DFT results

DFT (LDA) run on hexagonal AgNiO2 (P6_3/mmc) finished: D(E) averaged from about 0.2 eV below to about 0.2 eV above EF = 0.591 states/eV per atom, DOS spin polarization near EF = 54.76 %, max. atomic spin moment ms = 0.492 Bohr magnetons [experiment: AgNiO2 (2H hexagonal, charge-ordered sqrt3 x sqrt3 cell, P6322): ordered moment = 1.522 μB (for Ni, 4 K, neutron powder diffraction)]
SevenNet-l3i5+D3(BJ) (machine-learned potential) run on monoclinic Ta3VN4O4 (Cm), +1.5% [010] uniaxial strain finished: strain energy per atom = 2.295 meV per atom, uniaxial stress σ (positive in tension) = 3.724 GPa
DFT (PBEsol) run on CsCl-type CsBr (Pm-3m), -1.2% (110) biaxial strain finished: volume = 37.7 Å3/atom
DFT (PBE) run on tetragonal AlGaP2 (P-4m2) finished: wavenumber of the lowest-lying optical phonon at the Brillouin zone centre (negative if imaginary) = 122.8 cm-1
DFT (r2SCAN) run on WSiC2 (Pm) finished: volume = 11.6 Å3/atom
DFT (PBEsol) run on InSb finished: B0 = 43 GPa [experiment: bulk modulus = 46.9 GPa]
DFT (LDA) run on tetragonal Pb2SSe (P4/nmm), [100]–[001] shear strain: +2.25% (remark: without LO-TO splitting) finished: highest phonon wavenumber at q = 0 (without LO–TO splitting) = 189 cm-1
DFT (LDA) run on rhombohedral CsBiF4 (R-3m), [0001]–[1-100] shear strain: +1.5% finished: strain energy per atom = 0.286 meV per atom, shear stress τ = 0.322 GPa